RhRb2CsO4 in I-4m2, #119 | r2SCAN | volume per atom: 20.7 Å³ per atom
NiPdPtCo in P2/m, #10 | MACE-MPA-0 (machine-learned potential) | lowest q = 0 optical phonon frequency ν_opt (minus sign if imaginary): 48.48 cm^-1
Hf2ZrPb3O9 in Cm, #8 | PBEsol (remark: doubtful) | hole conductivity effective mass (directional harmonic mean): 0.826 m_0
bismuth monotelluride (BiTe) in Fm-3m, #225, +0.75% (001) biaxial strain | r²SCAN+D3(BJ) | volume per atom: 33.5 Å³ per atom [experiment: unstrained BiTe (Fm-3m): volume = 33.85 Å³/atom (diffraction)]
AuSn2Bi in P21/m | PBEsol | average of the 9 shortest interatomic distances from the Au site: 3.012 Å
HgZn3SSe3 in Pm, #6 | r2SCAN | volume per atom: 23.5 Å³ per atom
Fe6InSb in P4/mmm | PET-OMat-S (machine-learned potential) | stiffness matrix element C44: 82.92 GPa | polycrystalline Poisson's ratio ν (Hill average): 0.295 | longitudinal wave velocity of the polycrystalline aggregate: 4.730 km s⁻¹ | aggregate shear-wave velocity V_S: 2.550 km s⁻¹ | Debye characteristic temperature from elastic data: 353.9 K
TiPtO4 in Imm2 | r²SCAN+D3(BJ) | ΔH_f: -1.99 eV atom⁻¹
C8H4Cl2N2 in C2/c, #15, at a pressure of 1 GPa | HSE06+D3(BJ) | computed energy band gap: 3.26 eV
AgPd4Mo in Pmmm, #47, -1.2% (010) biaxial strain | PET-OMAD-S (machine-learned potential) | volume per atom: 14.7 Å³ per atom
Mg4PbP2Bi2 in P4/mmm | rSCAN | ΔH_f: -0.26 eV atom⁻¹
C4H9NO2Se in P-1, -1% uniaxial strain along [010] | r²SCAN+D3(BJ) | lattice parameter a: 5.191 Å | unit-cell edge length b: 5.409 Å | c-axis length: 11.50 Å | density: 2.018 g/cm3 | mean NN distance: 1.152 Å | shortest Se–X distance (X in the first shell): 1.468 Å